Simulation summary

We ran HSE06 on RbBaAsO4 in C2/m and found that its formation energy is -2.1 eV atom⁻¹.
We ran r2SCAN on tetragonal Sr3Cd2Zn4Ga6 in I4/mmm, no. 139 and found that its ρ is 6.09 g/cm3, its crystal binding energy relative to isolated atoms is 2.44 eV atom⁻¹ and its D(EF) is 0.319 per eV per atom.
We ran r²SCAN+U on YbVO3 in Pnma and found that its ρ is 8.24 g/cm3, its ΔE vs. competing phases is -42 meV atom⁻¹ and its D(EF) is 0.70 per eV per atom.
We ran PBE on hexagonal PbF2 in P-62m, no. 189 and found that its ρ is 8.38 g/cm3, its ΔE vs. competing phases is 47 meV atom⁻¹ and its crystal binding energy relative to isolated atoms is 4.08 eV atom⁻¹. In experiments on PbF2 (phase not stated), the density is 8.445 g/cm³ (298 K) and the cohesive energy is 3.51 eV per atom (heats of formation).
We ran HSE06 on tetragonal CdInAlTe4 in I-4, no. 82 and found that its average volume per atom is 35 Å³/atom.
When triclinic La6PdI10 in P-1, no. 2 is calculated with HISS, the computed bandgap energy Eg from HISS is 0.27 eV and the computed smallest vertical gap relative to the band gap Eg, both from HISS is 0.06 eV.
When TlBF4 in I41/amd is calculated with r²SCAN+rVV10, the ρ is 5.54 g/cm3 and the crystal binding energy relative to isolated atoms is 4.87 eV atom⁻¹.
We ran r²SCAN+rVV10 on rhombohedral PdBrCl in R-3, no. 148 and found that its computed band-gap energy is 1.2 eV.
We ran r2SCAN on Nb3V3O13 in Cm and found that its ρ is 4.37 g/cm3 and its crystal binding energy relative to isolated atoms is 6.46 eV atom⁻¹.
We ran r²SCAN+U on orthorhombic RbFeO2 in Pna2_1, no. 33 and found that its computed smallest direct gap is 3.61 eV.
We ran r2SCAN on orthorhombic ScMg2Cu in Cmcm, no. 63 and found that its formation energy is -0.1 eV atom⁻¹.
We ran HSE06 on β-Na2S2 in P6_3/mmc, no. 194 and found that its average volume per atom is 22 Å³/atom. In experiments on Na2S2 (R-3m), the volume is 26.23 Å³/atom (diffraction).